CrPCl, sheet, two layers, parallel, P over Cl
functional: HSE06
maximum spin magnetic moment on a single atom: 2.882 μB

CrTaP₂ (Imm2)
functional: PBE
formation energy from the elements: -0.60 eV/atom

ordered W₀.₅Mo₀.₅Se₀.₅S₀.₅Te (P3m1), superlattice period 1 + 1
functional: PBE+rVV10L
calculated electronic band gap: 0.56 eV

CoO2, sheet
functional: LDA+U
maximum spin magnetic moment on a single atom: 1.074 μB

ZrHfCN (P3m1)
functional: vdW-DF-cx
formation energy from the elements: -1.49 eV/atom

Hf2GeSiO8 (I-4)
functional: rSCAN
remark: doubtful
hole eff. mass (directional harmonic avg.): 1.503 mₑ

TiNbCu2Al4 (P-4m2)
functional: PET-OMAD-S (machine-learned potential)
cell volume per atom: 14.8 Å³ per atom

BiSbSe₂Te, isolated sheet, bilayer, 0° twist, Se atop Se
functional: PBE+D3(BJ)
electron affinity: 4.69 eV

MoTiN₂ (P6̄m2)
functional: LDA
electronic DOS in a window of about ±0.4 eV centered on the Fermi energy: 0.499 states/eV per atom

Ge
functional: GFN1-xTB (tight binding)
compression modulus: 70 GPa
lab value: bulk modulus 77 GPa (experimental reference value)

Cd₂EuSb₂ (P3̄m1)
functional: MACE-MPA-0 (machine-learned potential)
formation energy from the elements: -0.51 eV/atom

schiavinatoite (BNbO₄)
functional: PBEsol
hole eff. mass (directional harmonic avg.): 1.825 mₑ

PtSSe, sheet, two layers, parallel, S over S
functional: r²SCAN
remark: doubtful
electron affinity: 4.37 eV

InLi₂As (P4/mmm)
functional: PET-OMAD-S (machine-learned potential)
cell volume per atom: 17.2 Å³ per atom

MgAgY (P6₃/mmc)
functional: AM05
electronic DOS in a window of about ±0.4 eV centered on the Fermi energy: 0.791 states/eV per atom

ordered Mg₀.₂₅Cd₀.₂₅Zn₀.₅O (P4/mmm), superlattice period 1 + 1
functional: PW91
formation energy from the elements: -1.63 eV/atom

ordered LiAg₂Sn₀.₅Ge₀.₅ (P4/nmm), superlattice period 2 + 2
functional: vdW-DF-C09
electronic DOS in a window of about ±0.4 eV centered on the Fermi energy: 0.237 states/eV per atom

Tl₂PbGeTe₂, isolated sheet
functional: PBE+D3(BJ)
formation energy from the elements: 0.15 eV/atom

Mo₂TaTi (C2/m)
functional: LDA
electronic DOS in a window of about ±0.4 eV centered on the Fermi energy: 1.043 states/eV per atom

NbTa₂CN₂ (Amm2)
functional: PBEsol
electronic DOS in a window of about ±0.4 eV centered on the Fermi energy: 0.249 states/eV per atom

ordered PbS₀.₅Se₀.₂₅Te₀.₂₅ (Pm)
functional: LDA
calculated electronic band gap: 0.37 eV

Mn6AgZnCN (P4/mmm), 2 + 2 superlattice
functional: PET-OMat-S (machine-learned potential)
formation energy from the elements: -0.11 eV/atom

ordered Be₄CuMg₀.₅Cd₀.₅ (P4̄m2), superlattice period 1 + 1
functional: SevenNet-0 (machine-learned potential)
compression modulus: 120 GPa

FeCoPdNi (Pmmm)
functional: PBE
magnetization M: 1.40 μB per atom
lab value: FeCoPdNi (alloy, Fm-3m): saturation moment per atom 1.453 μB (50 K, isothermal magnetization)

SnCsBrI₂ perovskite (P4/mmm)
functional: PBEsol
compression modulus: 19 GPa

PtSnS₂SeTe (Pm), superlattice period 1 + 1
functional: PBEsol
volumetric mass density: 7.175 g cm⁻³
average nearest-neighbor distance ⟨dNN⟩: 2.499 Å
lattice parameter a: 5.475 Å
unit cell dimension b: 3.800 Å
c-axis lattice parameter: 6.502 Å
∠(a, c) of the conventional cell: 90.21 deg

CrPI, isolated sheet, bilayer, one layer rotated by 180°, P at the hollow site
functional: rev-vdW-DF2
electronic DOS in a window of about ±0.2 eV centered on the Fermi energy: 0.630 states/eV per atom
spin polarisation near the Fermi level: 99.03 %
maximum spin magnetic moment on a single atom: 2.362 μB
interlayer binding energy of the bilayer: 0.536 J/m2

WS₂, isolated sheet, 2L, θ = 180°, S atop W
functional: PBE+D3(BJ)
interlayer binding energy of the bilayer: 0.531 J/m2

Sn₈AuPd (C222)
functional: PW91
electronic DOS in a window of about ±0.4 eV centered on the Fermi energy: 0.416 states/eV per atom

MoTe2, sheet, two layers, parallel, Te over Te
functional: PBE+D3(BJ)
valence band maximum below the vacuum level: 4.81 eV

Y₂CF (R3̄m)
functional: WC
electronic DOS in a window of about ±0.4 eV centered on the Fermi energy: 0.373 states/eV per atom

Hf2ZrCBN (Pm), 1 + 1 superlattice
functional: PET-OMat-S (machine-learned potential)
formation energy from the elements: -1.15 eV/atom